Calculated properties

PET-MAD-S 1.6 (machine-learned potential) gives orthorhombic CuCsCl2 in Cmcm a ΔHf of -1.4 eV/atom.

DFT (LDA) gives monoclinic Al6Sb5As in Pm (+3% strain applied along the [100] axis) a direction-averaged hole mass mh (harmonic mean) of 0.164 m_e.

DFT-PBE gives wurtzite ZnO in P63mc (at 20 GPa) (remark: without LO-TO splitting) a top zone-centre optical mode of 600 cm⁻¹. Measurements on ZnO (P63mc) find a highest zone-centre phonon of 552 cm⁻¹ (the silent B1 mode, at 10 K, by inelastic neutron scattering, on a single crystal).

DFT-PBEsol predicts that Mg3CdZn2O6 in Cm (+2% biaxial strain in the (001) plane, other dimensions held) (remark: doubtful) has a direction-averaged hole mass mh (harmonic mean) of 0.960 m_e.